DFT results

Task: estimate the r2SCAN+rVV10 result for Y2(O2)3 (R-3c).
Answer: formation enthalpy -2.33 eV atom⁻¹

Q: What does HSE06 hybrid DFT give for Cs3PdF5 (P4/mbm)?
A: The calculated direct band gap is 4.75 eV.

Q: What does an optimally tuned hybrid (PBE-based, with a spin-orbit correction) give for LiZn<sub>2</sub>BO<sub>4</sub> (Pmc2<sub>1</sub>, orthorhombic)?
A: The calculated smallest vertical gap minus fundamental gap at the optimally tuned hybrid level is 0.11 eV.

Q: What does r2SCAN+rVV10 give for MoSBr (F-43m)?
A: The calculated density is 5.60 g/cm^3, the energy above the lowest-energy combination of other phases is -44 meV atom⁻¹ and the E<sub>coh</sub> is 4.45 eV atom⁻¹.

Task: estimate the r2SCAN meta-GGA result for Mg<sub>2</sub>RuH<sub>2</sub> (I4/mmm, tetragonal).
Answer: atomic volume 11.2 Å³/atom

Task: estimate the r2SCAN meta-GGA result for LaIrP (P2<sub>1</sub>3, cubic).
Answer: formation enthalpy -1.36 eV atom⁻¹

Experimentally, LiBeF3 (phase not stated) has a refractive index of 1.35.
Task: estimate the r2SCAN, of the electrons alone, at long wavelengths result for lithium trifluoroberyllate (R-3, rhombohedral).
Answer: optical birefringence 0.008 and n 1.299

Task: estimate the a calculation of effective masses (r2SCAN on HSE06's structure, without spin-orbit coupling) result for defect chalcopyrite mercury thiogallate.
Answer: mean hole effective mass m<sub>h</sub>* 1.30 m0, electron density-of-states effective mass 0.22 m0, smallest principal value of the conduction-band effective mass tensor 0.20 m0, heaviest principal electron mass 0.28 m0, energy separation to the next conduction band at the CBM 1.98 eV and hole DOS mass 4.46 m0

Measurements on BeF2 (P6222) find a volume of 12.43 Å³/atom (diffraction).
Q: What does r2SCAN+rVV10 give for beryllium fluoride (P4<sub>1</sub>2<sub>1</sub>2, tetragonal)?
A: The atomic volume is 10.8 Å³/atom.

Task: estimate the HSE06 hybrid DFT result for CdGeS<sub>3</sub> (I-42d, tetragonal).
Answer: calculated direct band gap 3.18 eV

Q: What does HSE06 hybrid DFT give for PbHSeBr (C2/m)?
A: The calculated direct band gap is 2.45 eV.

Task: estimate the r2SCAN+D3 result for Cs<sub>2</sub>PtH<sub>6</sub> (Fm-3m, cubic).
Answer: calculated density 4.41 g/cm^3 and energy above the lowest-energy combination of other phases -100 meV atom⁻¹